Simulation summary

We ran rSCAN on a neutral nitrogen vacancy (site 2 of 8) in HfSi₂N₄ [Pm] (pure-element reservoirs, 28-atom supercell) (remark: doubtful: it includes the strain energy of another functional's geometry) and found that its formation enthalpy is 3.69 eV. When the (10-10) surface of ZrN [P63/mmc] (11.0 Å film) is calculated with r2SCAN meta-GGA (remark: doubtful: it includes the strain energy of another functional's geometry), the specific surface energy is 2.21 J m-2. Measurements on K2WO4 (C2/m) find a volume of 18.36 Å³/atom (diffraction). We ran r2SCAN meta-GGA on K2WO4 [C2/m] and found that its mean atomic volume is 18.3 Å3/atom. We ran DFT-LDA on IrSn₂ (1 1 1) [Fm3̄m] (11.0 Å thick layer) and found that its D(E) averaged from about 0.2 eV below to about 0.2 eV above E_F is 0.640 states/eV per atom. When ZnCuF₄ [I4/mcm] is calculated with HSE06 hybrid DFT, the max. atomic spin moment m_s is 0.822 μB. When a neutral carbon vacancy (next to 6 Ta) in ZrTa₄C₅ [C2/m] (pure-element reservoirs, 30-atom supercell) is calculated with DFT (PBE), the formation enthalpy is 0.51 eV. We ran DFT (PBE) on the (100) surface of Pt2Pd3 [C2/m] (4.0 Å film) and found that its average distance from each atom to its closest neighbor is 2.689 angstrom, its film thickness (nucleus to nucleus) is 3.055 angstrom and its shortest interatomic distance is 2.671 angstrom. When ordered Sb₂Se₁.₅Te₁.₅ [Pm] is calculated with MACE-MPA-0+D3(BJ) (machine-learned potential), the lowest zone-center optical phonon frequency (negative if imaginary) is 50.40 cm^-1.